Q: What does r2SCAN+D4 give for P3N5H4Br6 (Cm)?
A: The calculated energy gap is 2.90 eV.

Q: What does r2SCAN meta-GGA give for YScSi2 (Amm2)?
A: The calculated energy gap is 0.00 eV.

Task: estimate the r2SCAN meta-GGA result for triclinic PN$_{2}$H (P1, #1).
Answer: calculated energy gap 4.86 eV

Q: What does HSE06 hybrid DFT give for trigonal Li$_{2}$SiF$_{6}$ (P-31m, #162)?
A: The calculated energy gap is 11.08 eV.

Task: estimate the HSE06 hybrid DFT result for monoclinic MgSbS$_{2}$Br (C2/m, #12).
Answer: calculated energy gap 2.64 eV

Task: estimate the r2SCANh result for Li4TiSe4 (I-42m).
Answer: calculated energy gap 2.96 eV

Task: estimate the r2SCAN meta-GGA result for NaReO4 (I41/a).
Answer: calculated energy gap 4.07 eV

Measurements on ScNbO4 (monoclinic wolframite-type, P2/c) find a band gap of 4.8 eV (powder, UV-vis diffuse reflectance).
Task: estimate the HSE06 hybrid DFT result for orthorhombic ScNbO$_{4}$ (Pnc2, #30).
Answer: calculated energy gap 4.92 eV

Task: estimate the HSEsol result for cubic Cs$_{2}$NaTlF$_{6}$ (Fm-3m, #225).
Answer: calculated energy gap 5.79 eV

Q: What does HSEsol give for hexagonal KCdP (P-6m2, #187)?
A: The calculated energy gap is 0.85 eV.

Q: What does HSE06 hybrid DFT give for orthorhombic ScAsO$_{4}$ (Cmcm, #63)?
A: The calculated energy gap is 5.98 eV.

Q: What does GW (G0W0@r2SCAN) give for tetragonal PbPdF$_{4}$ (I4/mcm, #140) (start: r²SCAN)?
A: The calculated energy gap is 3.93 eV.

Q: What does r2SCAN+rVV10 give for cubic Cs$_{2}$AgCuCl$_{6}$ (Fm-3m, #225)?
A: The calculated energy gap is 0.00 eV.

Q: What does HSE06 hybrid DFT give for KMg4BiAs2 (R-3m)?
A: The calculated energy gap is 1.52 eV.

Q: What does HSE06 hybrid DFT give for CuFeSe2 (R3m)?
A: The calculated energy gap is 0.44 eV.

Task: estimate the HSE06 hybrid DFT result for orthorhombic Ba$_{9}$Dy$_{4}$Ga$_{2}$O$_{18}$ (Fmmm, #69) (remark: 4f levels left out).
Answer: calculated energy gap 3.64 eV